[DFT (PBEsol)] PtNiCu6 (space group P4/mmm): lattice constant a = 3.620 Å, lattice constant c = 7.153 Å
[DFT (PBE)] AlB2P3 (space group P3m1, #156): lattice constant a = 3.417 Å, lattice constant c = 8.653 Å
[DFT (r2SCAN)] TiZr2HfO8 (space group I-4, #82), Fe substitutional on Ti, 1 in 4: lattice constant a = 5.019 Å, lattice constant c = 10.44 Å, mean distance from the doped site to its 4 nearest neighbours = 1.775 Å, change in volume per atom = -0.291 %
[DFT (PBEsol)] Zn5S2Se2Te (space group Imm2, #44): lattice constant a = 3.976 Å, lattice constant b = 3.977 Å, lattice constant c = 27.91 Å
[DFT (PBE)] rutile GeO2, As substitutional on O, 1 in 16: lattice constant a = 5.247 Å, lattice constant c = 2.817 Å, mean distance from the doped site to its 3 nearest neighbours = 2.491 Å, change in volume per atom = 32.35 %
[DFT (PBEsol)] diamond-cubic Ge (space group Fd-3m, #227): lattice constant a = 5.676 Å, density = 5.277 g/cm³, mean distance to the nearest neighbour = 2.458 Å, shortest distance between two atoms other than H = 2.458 Å [expt.: a = 5.657 Å (α, cF8, 298 K), density = 5.323 g/cm³ (at STP)]
[DFT (PBE)] LuYAl2O6 (space group Imm2), Zr substituting for Lu, 1 in 4: lattice constant a = 5.261 Å, lattice constant b = 7.464 Å, lattice constant c = 5.252 Å, mean distance from the doped site to its 5 nearest neighbours = 2.240 Å, change in volume per atom = -0.065 %
[DFT (PBE)] NiMoSi (space group F-43m, #216): lattice constant a = 5.602 Å
[DFT (r2SCAN)] Sn2InAu (space group P-6m2, #187), Zn substitutional on Au, 25% Zn: lattice constant a = 4.470 Å, lattice constant c = 11.93 Å, mean distance from the doped site to its 8 nearest neighbours = 2.863 Å, change in volume per atom = -0.732 %
[DFT (PBEsol)] GaScO3 (space group R3c, #161): lattice constant a = 5.166 Å, lattice constant c = 13.72 Å
[DFT (PBEsol)] GePbCSn (space group R3m, #160): lattice constant a = 4.006 Å, lattice constant c = 20.17 Å, density = 7.298 g/cm³, mean distance to the nearest neighbour = 2.334 Å, shortest distance between two atoms = 2.175 Å
[DFT (r2SCAN)] ordered GaP0.2As0.8 (space group Cm, #8), Ge substitutional on As (site 1 of 4), 1 in 20: lattice constant a = 13.17 Å, lattice constant b = 3.977 Å, lattice constant c = 9.729 Å, mean distance from the doped site to its 4 nearest neighbours = 2.407 Å, change in volume per atom = 0.047 %
[DFT (PBEsol)] ZnCdMg2O4 (space group Pm, #6), Fe substitutional on Zn, under -1% of biaxial strain in the (001) plane (on the ordered crystal's own axes), 1 in 4: lattice constant a = 5.273 Å, lattice constant b = 3.291 Å, lattice constant c = 5.895 Å, mean distance from the doped site to its 4 nearest neighbours = 1.949 Å, change in volume per atom = 0.235 %
[DFT (PBEsol)] Mo4Re (space group C2/m): lattice constant a = 12.84 Å, lattice constant b = 4.406 Å, lattice constant c = 2.706 Å, density = 12.48 g/cm³, mean distance to the nearest neighbour = 2.683 Å, β of the conventional cell = 98.05 °
[DFT (LDA)] RuTiBa2O6 (space group P4/mmm, #123): lattice constant a = 5.585 Å, lattice constant c = 3.882 Å, density = 7.125 g/cm³, mean distance to the nearest neighbour = 2.114 Å, mean distance from Ba to its 12 nearest neighbours = 2.777 Å
[DFT (PBE)] Ge2Si (space group P2_1/m, #11), B substitutional on Si, 1 in 8: lattice constant a = 3.926 Å, lattice constant b = 6.520 Å, lattice constant c = 10.40 Å, mean distance from the doped site to its 4 nearest neighbours = 2.142 Å, change in volume per atom = -3.693 %
[DFT (PBEsol)] CaSO4 (space group F-43m, #216): lattice constant a = 8.475 Å, density = 1.486 g/cm³, mean distance to the nearest neighbour = 1.600 Å, shortest distance between two atoms = 1.483 Å [expt.: CaSO4 (Cmcm): density = 3 g/cm³ (298 K)]
[rev-vdW-DF2] Pt2S2SeTe (space group P3m1, #156): lattice constant a = 3.772 Å, lattice constant c = 9.745 Å
[PBE+D3(BJ)] ZrCl3 (space group P63/mcm), Ti substituting for Zr, 1 in 6: lattice constant a = 6.289 Å, lattice constant c = 5.961 Å, mean distance from the doped site to its 6 nearest neighbours = 2.461 Å, change in volume per atom = -1.206 %
[DFT (PBEsol)] cubic antiperovskite AuK3O: lattice constant a = 5.205 Å, density = 3.889 g/cm³, mean distance to the nearest neighbour = 2.818 Å, mean distance from K to its 2 nearest neighbours = 2.603 Å [expt.: a = 5.24 Å (X-ray diffraction)]
[PBE+D3(BJ)] WTe2 (space group Pmn21), I substituting for Te (site 1 of 4), 12.5% I: lattice constant a = 3.485 Å, lattice constant b = 6.263 Å, lattice constant c = 13.96 Å, mean distance from the doped site to its 3 nearest neighbours = 2.850 Å
[PBE+D3(BJ)] CdI2-type MgBr2 (space group P-3m1), S substituting for Br, under -0.5% of biaxial strain in the (0001) plane, 1 in 18: lattice constant a = 3.795 Å, lattice constant c = 6.237 Å, mean distance from the doped site to its 3 nearest neighbours = 2.490 Å, change in volume per atom = -0.789 %
[DFT (PBE)] PdAg2O2 (space group C2/m, #12): lattice constant a = 5.487 Å, lattice constant b = 10.23 Å, lattice constant c = 3.044 Å
[DFT (PBEsol)] Sn2CuAu (space group Pnnm, #58): lattice constant a = 5.227 Å, lattice constant b = 7.279 Å, lattice constant c = 4.309 Å, density = 10.09 g/cm³, mean distance to the nearest neighbour = 2.671 Å, shortest distance between two atoms = 2.613 Å